vdW-DF-cx run on Mg2HgZnS4 (space group I-42m), +1.5% shear strain between [100] and [001] finished: hole mass (harmonic mean over directions) = 0.458 m_e
rVV10 run on C₁₂H₆N₂O₂S₂ (space group No. 14) finished: volume = 11.2 Å³/atom; vs expt.: volume 11.47 Å³/atom (171 K, diffraction)
MS-B86bl run on AlNiCoNb (space group No. 131) (remark: doubtful) finished: largest spin moment on one atom = 1.261 μB
r2SCAN-L run on Ni₃Ir₅ (space group No. 119) finished: density of states within about 0.2 eV of the Fermi level = 1.639 states/eV per atom
r2SCAN+D3(BJ)-ATM run on ordered Mg₀.₅Zn₀.₅La₂Ag (space group No. 166), under uniaxial strain of -0.5% in the [0001] direction finished: density of states within about 0.2 eV of the Fermi level = 1.013 states/eV per atom, energy relative to the unstrained cell = 0.156 meV/atom, uniaxial stress, positive in tension = -0.343 GPa
HSE06 run on Cd₃Ag₂Au₄ (space group No. 12), -2.4% (010) biaxial strain finished: theoretical band gap = 0.00 eV
r2SCAN+rVV10 run on VOI (space group No. 13) finished: volume = 20.6 Å³/atom
r2SCAN+D3(BJ) run on C₃H₅NS₂ (space group No. 2) finished: theoretical smallest direct gap = 3.091 eV
r2SCAN run on KCN (space group No. 9), 0.5 GPa finished: volume = 22.0 Å³/atom
PBEsol run on Ni₄Te₃SO₄ (space group No. 107), NM calculation finished: lattice constant a = 5.261 Å, lattice constant c = 14.14 Å, density = 6.056 g/cm³, mean distance to the nearest neighbour = 2.081 Å
PBEsol run on CrTi₂ (space group No. 139) finished: theoretical band gap = 0.00 eV
r2SCAN run on zeta-Nb₂O₅ finished: theoretical smallest direct gap = 3.168 eV; vs expt.: Nb2O5 (orthorhombic T-phase, Pbam): band gap 3.42 eV (powder, UV-vis spectroscopy)
r2SCAN run on Zn₂Ba₂Ge (space group No. 15) (remark: doubtful) finished: density of states within about 0.2 eV of the Fermi level = 0.637 states/eV per atom
LDA run on Co2AlSn2 (space group P-3m1) finished: energy of formation = -0.30 eV/atom
PBEsol run on ordered LaNiSn₀.₅Si₀.₅C (space group No. 99) finished: bulk modulus = 117 GPa
LDA run on SnIrHf (space group No. 62) (remark: doubtful: it includes the strain energy of another functional's geometry) finished: energy relative to the P-62m structure = 170.1 meV/atom
PBEsol+SOC run on Bi₂NiV₆ (space group No. 189) finished: density of states within about 0.2 eV of the Fermi level = 1.152 states/eV per atom
OFR2 run on AlAg₄Sc₅ (space group No. 123) finished: volume = 19.4 Å³/atom
LAK run on AlB₄N₅ (space group No. 119), -0.5% (100) biaxial strain finished: theoretical smallest direct gap = 4.670 eV
HSE06+D3 run on C₁₀H₆O₂ (space group No. 2), 0.5 GPa finished: density = 1.505 g/cm³, mean distance to the nearest neighbour = 1.177 Å, mean distance from the O site to its 2 nearest neighbours = 1.367 Å
PBEsol run on USbSe (space group P4/nmm) finished: bulk modulus = 82 GPa
v2-sregTM run on HfSe₃ (space group No. 63), +0.5% (010) biaxial strain finished: theoretical smallest direct gap = 0.707 eV
PBEsol run on FeSiAl (space group No. 107) finished: lowest optical phonon at the zone centre (negative if imaginary) = 272.6 cm⁻¹
HSE06+D3 run on GeCl₃F₃Si (space group No. 12), 1 GPa finished: volume = 22.3 Å³/atom